Calculated properties

With r2SCAN, we obtain for a freestanding sheet of Zr4N4Cl3Br (remark: doubtful) an electron affinity of 4.57 eV.
Calculations on Hf3ZrN4 (Pmmm) with LDA yield a density of states within about 0.4 eV of the Fermi level of 0.302 states/eV per atom.
Calculations on a neutral vacant Si site (next to 4 Hf, 9 Si and 1 Ta) in Hf3TaSi8 (C222) (relative to the pure elements, supercell of 24 atoms) with LAK (remark: doubtful: it includes the strain energy of another functional's geometry) yield a formation energy of 1.85 eV.
Calculations on monoclinic chromium(III) chloride with HSE03 yield a magnetic moment of 0.75 μB per atom. Experimentally, CrCl3 (R-3) has a saturation moment per atom of 0.72 μB (in a saturating field, magnetometry).